How well do first-principles methods describe Rb3Mo15Se17 (P63/m)?

Volume
- calculated, DFT-r2SCAN: 24.22 Å³/atom
- experiment: 23.38 Å³/atom (diffraction)